{"formula": "Mg2PoTe", "sg": "P-6m2", "xc": "HSE", "theoretical energy band gap [eV]": 1.25}
{"formula": "Ta2WSiC", "sg": "Cmcm", "xc": "r²SCAN", "theoretical energy band gap [eV]": 0.00}
{"formula": "double perovskite Cs2AgGaBr6", "sg": "Fm-3m", "xc": "r2SCAN+rVV10", "theoretical energy band gap [eV]": 0.43}
{"formula": "NiF3", "sg": "P312", "xc": "HSE", "theoretical energy band gap [eV]": 2.88}
{"formula": "Mn3RhC", "sg": "P-4m2", "xc": "GGA-PBE", "theoretical energy band gap [eV]": 0.00}
{"formula": "LiInO2", "sg": "R-3m", "xc": "r2SCAN+U", "theoretical energy band gap [eV]": 3.04, "measured": "LiInO2 (tetragonal, I41/amd): band gap 4.0 eV (powder, UV-vis diffuse reflectance)"}
{"formula": "Sm3AuO6", "sg": "P-1", "xc": "HSE", "remark": "4f levels left out", "theoretical energy band gap [eV]": 3.58}
{"formula": "TlSrIO6", "sg": "P-6c2", "xc": "r²SCAN", "theoretical energy band gap [eV]": 2.08}
{"formula": "CsTlF2", "sg": "R-3m", "xc": "HSE", "theoretical energy band gap [eV]": 4.62}
{"formula": "FeNbO4", "sg": "I41md", "xc": "HSE", "theoretical energy band gap [eV]": 3.33, "measured": "FeNbO4 (phase not stated): band gap 2.05 eV (indirect, photoelectrolysis quantum efficiency)"}
{"formula": "Sc2CF2", "sg": "Pmmn", "xc": "r2SCAN+rVV10", "theoretical energy band gap [eV]": 0.78}
{"formula": "Lu4B2O9", "sg": "Cm", "xc": "PBE0", "theoretical energy band gap [eV]": 5.55}
{"formula": "La3Pu2Sb3", "sg": "P63/mcm", "xc": "GGA-PBE", "theoretical energy band gap [eV]": 0.00}
{"formula": "SrMgP2Se6", "sg": "P-31c", "xc": "HSEsol", "theoretical energy band gap [eV]": 3.18}
{"formula": "Cs2TlYI6", "sg": "Fm-3m", "xc": "HSEsol", "theoretical energy band gap [eV]": 3.73}
{"formula": "Ba2TiO4", "sg": "Fddd", "xc": "HSE", "theoretical energy band gap [eV]": 5.16}